## ThOHF [R-3m]
rVV10 results
calculated minimum direct band gap: 4.116 eV

## wurtzite MgSe [P63mc], +1.5% equibiaxial strain in (11-20)
M06-2X results
calculated minimum direct band gap: 5.664 eV
measured: unstrained MgSe (zinc blende, F-43m): band gap = 4.05 eV (300 K)

## GaAl3N4 [Cm], (001)-plane biaxial strain: -1.5%, cell clamped out of plane
HSE06 hybrid DFT results
calculated minimum direct band gap: 5.164 eV
measured: Al0.75Ga0.25N (alloy, wurtzite, P63mc): band gap = 5.25 eV (film, 300 K, deep-UV photoluminescence)

## BaAg2SnS2Se2 [C2], +1% equibiaxial strain in (001)
HSE06 hybrid DFT results
calculated minimum direct band gap: 1.764 eV
strain energy: 0.777 meV atom⁻¹
direction-averaged in-plane stress σip (positive for tension): 0.447 GPa